At the PBE level, TaNb2CN2 [Immm] shows a volume of 11.0 Å³ per atom. According to PET-MAD-S 1.6 (machine-learned potential), MoN6W3Zr2 [Cm, No. 8] has a volume of 10.8 Å³ per atom. At the PBE+D3(BJ) level, Cd3SeTe2 [Cm, No. 8] shows a volume of 33.0 Å³ per atom. According to LDA, Si4Ge3C [P-43m] has a volume of 17.5 Å³ per atom. At the PBE level, InGa3Al2As2Sb4 [Cm] shows a volume of 28.9 Å³ per atom. At the rigid-ion Morse (force field) level, MgSn2O5 [Cmcm] shows a volume of 13.0 Å³ per atom. At the rigid-ion Morse (force field) level, Ge2O6Sn [C2/c, No. 15] shows a volume of 13.7 Å³ per atom. At the PBEsol level, MoPt2-type Ni2V shows a volume of 11.0 Å³ per atom. Measurements on Ni2V (Immm) find a volume of 11.57 Å³/atom (diffraction).